First-principles data

BaGd2MgO5 (#127) was studied in r²SCAN, where its average volume per atom equals 14.1 Å3/atom.

Within r²SCAN, ScSb15O24 (Pm) is found to have an average volume per atom of 17.1 Å3/atom.

K3OCl (#62) was studied in r2SCAN+rVV10, where its average volume per atom equals 26.1 Å3/atom.

Within r2SCAN+rVV10, Ca3Pt8Hg (#160) is found to have an average volume per atom of 18.2 Å3/atom.

La15YMo8O48 (#8) was studied in HSE06, where its average volume per atom equals 16.1 Å3/atom.

Hf5Ge3 (#140) was studied in r²SCAN, where its average volume per atom equals 18.9 Å3/atom.

Ba3Pt2Sb3 (#63) was studied in r²SCAN, where its average volume per atom equals 31.8 Å3/atom.

Within r²SCAN, Pd4As3Se5 (#146) is found to have an average volume per atom of 19.6 Å3/atom.

Sc3SnB (#221) was studied in PBEsol, where its average volume per atom equals 19.5 Å3/atom. Experiment gives Sc3SnB (Pm-3m) a volume of 19.10 Å³/atom (diffraction).

Na4WO5 (P-1) was studied in r²SCAN, where its average volume per atom equals 11.9 Å3/atom.

Within r²SCAN, Pb7Bi4Se13 (C2/m) is found to have an average volume per atom of 29.8 Å3/atom. In the lab, Pb7Bi4Se13 (C2/m) shows a volume of 28.43 Å³/atom (100 K, diffraction).

Zr4BN (#10) was studied in r²SCAN, where its average volume per atom equals 17.6 Å3/atom.